Crystal; Space group; Case; Functional; Remark; Result; measured
InNbO4; C2/m; -; HSE06; -; "computed minimum vertical gap between the valence and conduction bands 5.38 eV; computed E_g (with SOC) 5.05 eV"; -
orthorhombic SmBi3O4Cl4; #25; -; HSE06; 4f levels left out; "computed minimum vertical gap between the valence and conduction bands 3.73 eV; computed E_g (with SOC) 3.38 eV"; -
monoclinic Al5Sb3Te3; #8; -; HSE06; -; computed minimum vertical gap between the valence and conduction bands 1.80 eV; -
tetragonal ordered CdSn0.5Si0.5P2; #82; -; HSE06; -; "computed minimum vertical gap between the valence and conduction bands 2.03 eV; computed E_g (with SOC) 2.02 eV"; -
CaSn4Te5; I4/mmm; -; HSE06; -; "computed minimum vertical gap between the valence and conduction bands 0.53 eV; computed E_g (with SOC) 0.32 eV"; -
olivine-type Mg2SnS4; -; -; HSE06; -; "computed minimum vertical gap between the valence and conduction bands 3.24 eV; computed E_g (with SOC) 3.22 eV"; band gap = 2.05 eV (orthorhombic, approximate)
monoclinic BaBeSiO4; #8; -; HSE06; -; computed minimum vertical gap between the valence and conduction bands 6.38 eV; -
hexagonal sodium beryllium oxide (Na6BeO4); #186; -; HSE06; -; computed minimum vertical gap between the valence and conduction bands 3.68 eV; -
monoclinic barium ruthenium oxide (Ba3RuO6); #14; -; HSE06; -; computed minimum vertical gap between the valence and conduction bands 1.36 eV; -
cubic barium nickel tungstate; #225; -; HSE06; -; "computed minimum vertical gap between the valence and conduction bands 4.72 eV; density 7.76 g/cm^3; energy relative to competing phases -23 meV per atom"; band gap = 3.2 eV (powder, UV-visible diffuse reflectance)
Ag2HgGeTe3S; P1; -; HSE06; -; computed minimum vertical gap between the valence and conduction bands 1.08 eV; -
tetragonal indium aluminum nitride (In2AlN3); #119; -; HSE06; -; "computed minimum vertical gap between the valence and conduction bands 1.55 eV; computed E_g (with SOC) 1.54 eV"; -
triclinic tin niobium oxide (Sn2Nb2O7); #2; NM calculation; r2SCANh; -; "computed minimum vertical gap between the valence and conduction bands 3.08 eV; density 5.44 g/cm^3"; -
K2Zn5As4; Cmcm; -; HSE06; -; computed minimum vertical gap between the valence and conduction bands 1.40 eV; -
monoclinic TeSe2O6; #14; -; HSE06; -; "computed minimum vertical gap between the valence and conduction bands 2.97 eV; computed E_g (with SOC) 2.61 eV"; -
ScSbTe3; R3m; -; HSE06+D3; -; "computed minimum vertical gap between the valence and conduction bands 0.77 eV; computed E_g (with SOC) 0.14 eV; density 6.30 g/cm^3; energy relative to competing phases 13 meV per atom"; -
monoclinic mercury zinc telluride (Hg2ZnTe3); #9; -; r2SCAN+rVV10; -; computed minimum vertical gap between the valence and conduction bands 0.21 eV; -
gamma-nickel(II) orthosilicate; -; -; HSE06; -; computed minimum vertical gap between the valence and conduction bands 4.98 eV; -
Ca5Al2Sb6; Pbam; -; HSE06; -; "computed minimum vertical gap between the valence and conduction bands 0.63 eV; computed E_g (with SOC) 0.55 eV"; optical gap = 0.65 eV (Ca5Ga2As6 type, optical absorption), band gap = 0.5 eV
monoclinic potassium zirconium telluride (K2ZrTe3); #14; -; HSE06; -; "computed minimum vertical gap between the valence and conduction bands 0.80 eV; computed E_g (with SOC) 0.67 eV"; -
scheelite-type potassium perruthenate; -; -; HSE06; -; "computed minimum vertical gap between the valence and conduction bands 1.79 eV; density 3.20 g/cm^3; energy relative to competing phases 24 meV per atom"; density = 3.32 g/cm³
zinc-blende InAs; F-43m; -; HSE06; -; "computed minimum vertical gap between the valence and conduction bands 0.43 eV; computed E_g (with SOC) 0.30 eV"; band gap = 0.42 eV (zinc blende), band gap = 0.36 eV (sphalerite, at Γ)
rhombohedral MgZr(BO3)2; #148; -; HSE06; -; computed minimum vertical gap between the valence and conduction bands 6.20 eV; -
SrLa2Se4; I-42d; -; HSE06; -; computed minimum vertical gap between the valence and conduction bands 2.65 eV; -